Calculated properties

r²SCAN predicts that ordered Hf0.5Zr0.5VSi2 in #25 has a mass density of 6.430 g/cm^3, a nearest-neighbor distance averaged over all atoms of 2.531 Å, a unit cell dimension a of 3.551 Å, a cell parameter along the b axis of 7.317 Å, a cell length c of 4.810 Å and a V-site bond length averaged over the 10 nearest neighbours of 2.692 Å.

RPBE gives Al2Ni in #71 (ε_biax = -1.6% in the (001) plane) a D(E) averaged from about 0.2 eV below to about 0.2 eV above EF of 0.286 states/eV per atom, a mean Fermi velocity ⟨vF⟩ of 7.454 10⁵ m/s, an E(ε) − E(0) of 3.313 meV per atom and a mean in-plane stress σ∥ (positive = tensile) of -1.954 GPa.

In the lab, Ni (Fm-3m) shows an ordered moment of 0.62 μB (for Ni, neutron scattering), a shear modulus of 78 GPa (approximate) and a Young's modulus of 210 GPa (fcc). GGA-PBE predicts that nickel has a D(E) averaged from about 0.2 eV below to about 0.2 eV above EF of 1.577 states/eV per atom, a mean Fermi velocity ⟨vF⟩ of 2.961 10⁵ m/s, a spin polarisation near the Fermi level of -78.43 %, a highest spin magnetic moment among all atomic sites of 0.682 μB, a Voigt–Reuss–Hill shear modulus of 96.43 GPa and a polycrystalline Young's modulus (Hill) of 249.0 GPa.

MACE-MPA-0 (machine-learned potential) gives Ge2CTe6 in #21 (remark: without LO-TO splitting) a highest-frequency Γ mode without LO–TO splitting of 399 1/cm.